| formula | space group | system | functional | remark | result | measured |
|---|---|---|---|---|---|---|
| Au1 Ca1 P1 | P6_3/mmc | - | DFT-r2SCAN | - | V/N 20.8 Å3/atom | volume 20.47 Å³/atom (diffraction) |
| Hf6 Sb2 V1 | P31m | neutral vanadium antisite on the antimony site, supercell size: 27 atoms | PBEsol+DMFT | - | maximum PM-phase persistent d-shell moment 0.566 μB; largest instantaneous d-shell moment m_inst 2.023 μB | - |
| Ba4AsP | P4/mmm | (101) surface, 13.2 Å film | DFT-PBEsol | - | WF 2.04 eV | - |
| Br6 Cs2 Np1 | Fm-3m | - | HLE17 | doubtful: the cells may be in different spin or electronic states, so their differences needn't come from the stated change | largest atomic spin magnetic moment 3.659 μB | - |
| L12 TiPt3 | - | iron at the platinum position, 1 out of 24 | DFT-PBEsol | doubtful | total magnetization of the cell 0.901 μB | - |
| HfCuGe2 | P4/nmm | (101) surface, 3.5 Å film | MS-B86bl | - | density of states within about 0.2 eV of the Fermi energy 0.553 states/eV per atom | - |
| Ca2Pd6Sn | P-3m1 | (0001) surface, 11.9 Å film | DFT-PBEsol | - | WF 4.73 eV | - |
| Mo1 Ti5 | P-1 | (110) face, 7.9 Å thick | r²SCAN+SOC | - | surface energy γ 2.39 J/m^2 | - |
| PtPd3Te8 | P-3m1 | - | PET-OMat-S (machine-learned potential) | without LO-TO splitting | maximum zone-center phonon frequency (no LO-TO splitting) 180 1/cm | - |
| Bi5 S5 Sb1 Te4 | Cm | - | r²SCAN+D3(BJ) | doubtful | hole effective mass (harmonic mean over directions) 1.211 m_0 | - |
| wolframite-type MgWO4 | P2/c | Mn substituting for Mg, 1 in 4 | DFT-PBEsol | - | calculated largest energy gap near the Fermi level 1.105 eV; calculated gap between the highest occupied and lowest unoccupied levels 1.105 eV | undoped MgWO4 (wolframite, monoclinic, P2/c): band gap 4.06 eV |
| ordered CdS0.5Te0.5 | Pmn2_1 | (100) face, 6.5 Å thick | DFT-r2SCAN | - | surface energy γ 0.35 J/m^2 | - |
| MgMn5O8 | I-4m2 | Mo substituting for Mn (site 1 of 2), 1 in 10 | DFT-r2SCAN | not the ground state | substitution energy 2.00 eV | - |
| Hf1 O4 W1 | P4/nmm | (100) face, 3.5 Å thick | vdW-DF-cx | doubtful: the cells may differ in a second way, such as a distortion that only some of them made, so their differences needn't come from the stated change | ionization energy 3.76 eV | - |
| Ag1 In3 Ir2 Y3 | P31m | palladium at the iridium position, 1 out of 6 | DFT-r2SCAN | - | density of states within about 0.4 eV of the Fermi energy 0.564 states/eV per atom | - |
| Ag4 Al2 Cu1 Ni1 Te8 | C2 | - | PET-OMat-S (machine-learned potential) | - | enthalpy of formation -0.17 eV/atom | - |